Simulation summary

RbAgSe4 in P212121
functional: r2SCAN+rVV10
magnetic moment: 0.00 μB per atom

Rb3YF6 in Fm-3m
functional: HSE06 hybrid DFT
computed band gap: 7.91 eV

NaBiS2 (sodium bismuth disulfide) in Fd-3m
functional: HSE06 hybrid DFT
computed band gap: 2.46 eV
observed: NaBiS2 (alloy, Fm-3m): band gap = 1.4 eV (nanostructure, optical absorption)

Li3H2 in R-3m
functional: rev-vdW-DF2
magnetic moment: 0.00 μB per atom

Sr2Ga2I in R-3m
functional: r2SCAN meta-GGA
volume: 30.7 Å³ per atom

Hf6FeBi2 in P-62m
functional: r2SCAN meta-GGA
spin polarisation of the current, negative for the minority spin: 34 %
lowest plasma frequency of any direction: 1.66 eV
highest plasma frequency of any direction: 4.40 eV
resistivity times mean free path: 21.1 10⁻¹⁶ Ω m²
resistivity times mean free path, along the best axis: 9.5 10⁻¹⁶ Ω m²
resistivity times mean free path, along the worst axis: 54.5 10⁻¹⁶ Ω m²

BaIr2Si2 in I4/mmm
functional: DFT (PBEsol)
computed band gap: 0.00 eV

YNi2ScO6 in R3
functional: HSE06 hybrid DFT
computed band gap: 2.56 eV

TlBa3N3 in P63/m
functional: r2SCAN meta-GGA
formation energy: -0.33 eV per atom

KBaPd4Bi4 in P4mm
functional: r2SCAN meta-GGA
volume: 26.4 Å³ per atom

Mg6PdAl2 in P-62m, compare: mixture
functional: LDA against the same mixture
energy in LDA above the mixture of its competing phases: 55 meV per atom

Tl2Ca2O3 in R-3m
functional: HSE06 hybrid DFT
computed band gap: 2.59 eV

Mg2TaN3 in Immm
functional: r2SCAN meta-GGA
electronic permittivity: 8.46
lowest optical vibration at Γ: -211 cm⁻¹
highest vibration at Γ, with the longitudinal shift: 752 cm⁻¹

BaGe3 in P63/mmc
functional: r2SCAN+rVV10
volume: 25.5 Å³ per atom

LiI (lithium iodide) in Fm-3m
functional: r2SCAN+rVV10
formation energy: -1.36 eV per atom
observed: formation enthalpy = -271 kJ/mol (cubic)

Th3C2N in P-3m1
functional: DFT (PBEsol)
magnetic moment: 0.00 μB per atom